r2SCAN gives SrBON (R-3c, rhombohedral) an atomic volume of 12.8 Å^3/atom. As measured, SrBON (P21/c) has a volume of 12.76 Å³/atom (diffraction).

vdW-DF3-opt2 predicts that Nb2Se (P4/nmm, tetragonal) has an atomic volume of 18.8 Å^3/atom. When Nb2Se (C2/m) is measured, the volume is 18.51 Å³/atom (diffraction).

HSE06 predicts that Cu2BaS2 (Pnma, orthorhombic) has an atomic volume of 19.6 Å^3/atom. Experimentally, it has a volume of 19.67 Å³/atom (diffraction).

r2SCAN+rVV10 predicts that AgYSb (F-43m, cubic) has an atomic volume of 25.1 Å^3/atom.

r2SCAN+D4 predicts that Pt4La3 (R-3, rhombohedral) has an atomic volume of 23.1 Å^3/atom.

r2SCANh gives CdAg2SiTeSe3 (Cm, monoclinic) an atomic volume of 27.0 Å^3/atom.

r2SCAN+U gives CuGaO3 (C2/m) an atomic volume of 10.8 Å^3/atom.

r2SCAN predicts that Sr3PtZn3 (Imm2) has an atomic volume of 27.9 Å^3/atom.

r2SCAN+rVV10 gives wurtzite-stannite CdCu2SiSe4 an atomic volume of 22.1 Å^3/atom.

HSE06+D3 predicts that AlMg2AgS4 (Pmn2_1, orthorhombic) has an atomic volume of 21.3 Å^3/atom.

r2SCAN gives SmPrTe3 (Pnma, orthorhombic) an atomic volume of 32.8 Å^3/atom.

r2SCAN gives NbTi2Ge2 (P4/mbm, tetragonal) an atomic volume of 16.1 Å^3/atom.

r2SCAN gives ZnMgCaAs2 (P3m1, trigonal) an atomic volume of 22.0 Å^3/atom.

PBE0 gives CaNb2O4 (Pbcm) an atomic volume of 12.5 Å^3/atom. In the lab, CaNb2O4 (Pbcm) shows a volume of 12.55 Å³/atom (diffraction).

r2SCAN predicts that Sn2GdLi (P4/mmm, tetragonal) has an atomic volume of 23.9 Å^3/atom.

r2SCAN+rVV10 gives La3B2N4 (Immm, orthorhombic) an atomic volume of 14.1 Å^3/atom.

r2SCAN predicts that Ta3Ge (I-4, tetragonal) has an atomic volume of 17.3 Å^3/atom.

r2SCAN gives chalcopyrite copper aluminum diselenide an atomic volume of 21.6 Å^3/atom. When it is measured, the volume is 21.54 Å³/atom (diffraction).

r2SCAN gives CuPdSr2 (P2_1/m, monoclinic) an atomic volume of 27.7 Å^3/atom.

r2SCAN predicts that HfCuAu (P4/nmm) has an atomic volume of 16.8 Å^3/atom.

r2SCAN predicts that Nb4W3Mo2 (P-3m1) has an atomic volume of 16.6 Å^3/atom.

r2SCAN predicts that Ru2Cd2O7 (Fd-3m, cubic) has an atomic volume of 11.8 Å^3/atom.

r2SCANh gives NaCrO(AsO4) (C2/c) an atomic volume of 11.3 Å^3/atom.

r2SCAN+rVV10 gives zinc-blende BeS (F-43m) an atomic volume of 14.3 Å^3/atom.

r2SCAN predicts that BiGaPd5 (P4/mmm, tetragonal) has an atomic volume of 16.8 Å^3/atom.

r2SCAN predicts that Zn2Au4Ag5 (P-1, triclinic) has an atomic volume of 16.8 Å^3/atom.

optB86b-vdW predicts that beta-gallium selenide has an atomic volume of 25.0 Å^3/atom. In the lab, it shows a volume of 24.24 Å³/atom (diffraction).

r2SCAN predicts that HfAg4Te4 (I-42m, tetragonal) has an atomic volume of 30.4 Å^3/atom.

r2SCAN gives Zr5Sb3S (P6_3/mcm, hexagonal) an atomic volume of 21.0 Å^3/atom.

r2SCAN gives Pd7Mn3 (C2/m, monoclinic) an atomic volume of 14.9 Å^3/atom.

optB86b-vdW gives Sr2CuGa (R3m) an atomic volume of 32.2 Å^3/atom.

r2SCAN predicts that In3AgY4 (P4/mmm, tetragonal) has an atomic volume of 25.9 Å^3/atom.